Within MACE-MPA-0 (machine-learned potential), MnFe6Pt [P4/mmm] is found to have a C44 of 105.8 GPa.
platinum (Pt) was studied in DFT (PBE), where its C44 equals 75.10 GPa, its Poisson's ratio (Voigt–Reuss–Hill average) equals 0.386, its aggregate compressional wave velocity VP equals 4.028 km s⁻¹, its vt (polycrystal) equals 1.737 km s⁻¹ and its Debye characteristic temperature from elastic data equals 233.7 K. Measurements on Pt (Fm-3m) find a C44 of 76.5 GPa (single crystal, 300 K), a Poisson's ratio of 0.39 (298 K, annealed), a longitudinal speed of sound of 4.075 km/s (298 K), a transverse speed of sound of 1730 m/s (293 K) and a Debye temperature of 240 K (low-temperature value).
Within DFT (PBEsol), Hg2STe2Zn [P3m1] is found to have a C44 of 13.74 GPa, a Poisson's ratio (Voigt–Reuss–Hill average) of 0.350, an aggregate compressional wave velocity VP of 3.134 km s⁻¹, a vt (polycrystal) of 1.504 km s⁻¹ and a Debye characteristic temperature from elastic data of 163.7 K.
MnFeCu3Ni3 intermetallic [P-4m2] was studied in PET-OMat-S (machine-learned potential), where its C44 equals 95.20 GPa, its Poisson's ratio (Voigt–Reuss–Hill average) equals 0.318, its aggregate compressional wave velocity VP equals 5.267 km s⁻¹, its vt (polycrystal) equals 2.719 km s⁻¹ and its Debye characteristic temperature from elastic data equals 399.8 K.
Within PET-OMat-S+D3(BJ) (machine-learned potential), scandium indium aluminum nitride (Sc2InAl2N5) [R-3m] is found to have a C44 of 136.9 GPa, a Poisson's ratio (Voigt–Reuss–Hill average) of 0.217, an aggregate compressional wave velocity VP of 8.749 km s⁻¹, a vt (polycrystal) of 5.257 km s⁻¹ and a Debye characteristic temperature from elastic data of 795.6 K.
Within MACE-MPA-0 (machine-learned potential), PtCoNi6 [P4/mmm] is found to have a C44 of 130.7 GPa, a Poisson's ratio (Voigt–Reuss–Hill average) of 0.304, an aggregate compressional wave velocity VP of 5.726 km s⁻¹, a vt (polycrystal) of 3.040 km s⁻¹ and a Debye characteristic temperature from elastic data of 446.6 K.
rock-salt zirconium nitride was studied in revPBE, where its C44 equals 119.5 GPa, its Poisson's ratio (Voigt–Reuss–Hill average) equals 0.246, its aggregate compressional wave velocity VP equals 7.841 km s⁻¹, its vt (polycrystal) equals 4.548 km s⁻¹ and its Debye characteristic temperature from elastic data equals 651.7 K. Experiment gives ZrN (Fm-3m) a C44 of 138 GPa (rock salt), a Poisson's ratio of 0.22 (sound velocity) and a Debye temperature of 515 K (B1, calorimetric, computed per mole of metal atoms only, low-temperature specific heat).
cesium lead tin bromide (Cs2PbSnBr6) [P4/m] was studied in PET-OMat-S+D3(BJ) (machine-learned potential), where its C44 equals 5.26 GPa.
Within PW91, bcc potassium is found to have a C44 of 2.73 GPa and a Poisson's ratio (Voigt–Reuss–Hill average) of 0.345. Measurements on K (Im-3m) find a C44 of 1.9 GPa (cubic, single crystal, 298 K, adiabatic) and a Poisson's ratio of 0.35 (bcc, polycrystal, derived from measured elastic moduli).
Within PET-OMAD-S (machine-learned potential), chromium rhenium oxide (CrReO6) [P4mm] is found to have a C44 of 49.84 GPa, a Poisson's ratio (Voigt–Reuss–Hill average) of 0.242, an aggregate compressional wave velocity VP of 6.234 km s⁻¹, a vt (polycrystal) of 3.639 km s⁻¹ and a Debye characteristic temperature from elastic data of 515.6 K.
CaMnZn intermetallic [P4/nmm] was studied in PET-OMat-S (machine-learned potential), where its C44 equals 23.62 GPa, its Poisson's ratio (Voigt–Reuss–Hill average) equals 0.269, its aggregate compressional wave velocity VP equals 3.781 km s⁻¹, its vt (polycrystal) equals 2.126 km s⁻¹ and its Debye characteristic temperature from elastic data equals 253.1 K.
Within DFT (PBE), zinc tantalum oxide (Zn2Ta2O7) [Fd-3m] is found to have a C44 of 64.30 GPa, a Poisson's ratio (Voigt–Reuss–Hill average) of 0.284, an aggregate compressional wave velocity VP of 5.731 km s⁻¹, a vt (polycrystal) of 3.150 km s⁻¹ and a Debye characteristic temperature from elastic data of 451.6 K.
tungsten (W) was studied in rev-vdW-DF2, where its C44 equals 141.7 GPa, its Poisson's ratio (Voigt–Reuss–Hill average) equals 0.297, its aggregate compressional wave velocity VP equals 5.207 km s⁻¹, its vt (polycrystal) equals 2.798 km s⁻¹ and its Debye characteristic temperature from elastic data equals 370.5 K. When W (Im-3m) is measured, the C44 is 151 GPa (bcc, single crystal, 298 K), the Poisson's ratio is 0.284 (bcc), the longitudinal speed of sound is 5.2 km/s (isotropic material), the transverse speed of sound is 2887 m/s (293 K, annealed) and the Debye temperature is 383 K (calorimetric, low-temperature limit).
Within DFT (LDA), copper (Cu) is found to have a C44 of 124.5 GPa. As measured, Cu (Fm-3m) has a C44 of 75.4 GPa (at room temperature, by averaging published measurements, on single crystals).
Within optB88-vdW, gold (Au) is found to have a C44 of 39.80 GPa, a Poisson's ratio (Voigt–Reuss–Hill average) of 0.422, an aggregate compressional wave velocity VP of 3.166 km s⁻¹, a vt (polycrystal) of 1.165 km s⁻¹ and a Debye characteristic temperature from elastic data of 149.5 K. In experiments on it, the C44 is 42 GPa (fcc, 298 K), the Poisson's ratio is 0.424 (fcc (A1)), the longitudinal speed of sound is 3210 m/s (polycrystal), the transverse speed of sound is 1.2 km/s (approximate) and the Debye temperature is 170 K (fcc).
Within MACE-MPA-0 (machine-learned potential), hexagonal La2O3 [P-3m1] is found to have a C44 of 55.60 GPa.
TiTaRu2 intermetallic [P4/mmm] was studied in MACE-MPA-0 (machine-learned potential), where its C44 equals 66.97 GPa, its Poisson's ratio (Voigt–Reuss–Hill average) equals 0.380, its aggregate compressional wave velocity VP equals 5.070 km s⁻¹, its vt (polycrystal) equals 2.233 km s⁻¹ and its Debye characteristic temperature from elastic data equals 303.3 K.
Within PET-MAD-S 1.6 (machine-learned potential), Na2InClBr2 [P3m1] is found to have a C44 of 14.88 GPa, a Poisson's ratio (Voigt–Reuss–Hill average) of 0.291, an aggregate compressional wave velocity VP of 3.197 km s⁻¹, a vt (polycrystal) of 1.736 km s⁻¹ and a Debye characteristic temperature from elastic data of 189.8 K.
Within MACE-MPA-0 (machine-learned potential), lithium platinum copper oxide (LiPt2CuO6) [R32] is found to have a C44 of 62.54 GPa, a Poisson's ratio (Voigt–Reuss–Hill average) of 0.364, an aggregate compressional wave velocity VP of 5.036 km s⁻¹, a vt (polycrystal) of 2.330 km s⁻¹ and a Debye characteristic temperature from elastic data of 356.5 K.
indium gallium aluminum arsenide (InGaAlAs3) [P3m1] was studied in PET-MAD-S 1.6 (machine-learned potential), where its C44 equals 30.49 GPa, its Poisson's ratio (Voigt–Reuss–Hill average) equals 0.266, its hardness (Vickers, empirical estimate) equals 5.179 GPa, its aggregate compressional wave velocity VP equals 4.691 km s⁻¹, its vt (polycrystal) equals 2.647 km s⁻¹ and its Debye characteristic temperature from elastic data equals 301.1 K.
Within PET-OMat-S (machine-learned potential), V2Ir3Cu3 intermetallic [P-4m2] is found to have a C44 of 87.45 GPa.
Within MACE-MPA-0 (machine-learned potential), AsCaCdCl [P-6m2] is found to have a C44 of 9.97 GPa, a Poisson's ratio (Voigt–Reuss–Hill average) of 0.364, an aggregate compressional wave velocity VP of 4.004 km s⁻¹, a vt (polycrystal) of 1.850 km s⁻¹ and a Debye characteristic temperature from elastic data of 202.0 K.
Within PET-OMAD-S+D3(BJ) (machine-learned potential), gallium aluminum antimonide (GaAlSb2) [P-4m2] is found to have a C44 of 37.30 GPa.
Within MACE-MPA-0+D3(BJ) (machine-learned potential), LaSc2BiO6 [R3] is found to have a C44 of 61.44 GPa.